DFT results

## GeSi<sub>3</sub>O<sub>8</sub> (C2), -2.4% axial strain in the [010] direction
GLLB-SC results
theoretical smallest valence-to-conduction band gap at the same k-point: 8.297 eV

## KMgBi (P4/nmm), +0.75% shear strain between [100] and [001]
r²SCAN0 results
theoretical smallest valence-to-conduction band gap at the same k-point: 1.870 eV
experiment: unstrained KMgBi (P4/nmm): band gap = 0.02 eV (single crystal, 5.2 K, scanning tunnelling spectroscopy)

## Cd<sub>2</sub>SSe (P-4m2), -2% axial strain in the [100] direction
MS2 results
theoretical smallest valence-to-conduction band gap at the same k-point: 0.971 eV

## Ga<sub>2</sub>AlN<sub>3</sub> (Cm), ε<sub>biax</sub> = -1.5% in the (100) plane
HSE06@PBE results
theoretical smallest valence-to-conduction band gap at the same k-point: 3.765 eV
experiment: Ga2AlN3 (alloy, P63mc): band gap = 4.09 eV (film, photoluminescence peak)

## GaAlN2 (R3m)
GW (G0W0 from PBE) results
theoretical smallest valence-to-conduction band gap at the same k-point: 4.089 eV

## zinc silicon nitride (ZnSiN<sub>2</sub>) (P3m1), +3% biaxial (11-20) strain at constant perpendicular cell length
SCAN results
theoretical smallest valence-to-conduction band gap at the same k-point: 0.589 eV

## WSSe (P3m1)
PBE0@PBE results
theoretical smallest valence-to-conduction band gap at the same k-point: 2.176 eV
experiment: WSSe (alloy, P63/mmc): optical gap = 1.77 eV (1 layer, micro-photoluminescence peak)

## TaNbO<sub>5</sub> (Pmm2), ε<sub>biax</sub> = +2% in the (001) plane
HSE06@PBE results
theoretical smallest valence-to-conduction band gap at the same k-point: 4.016 eV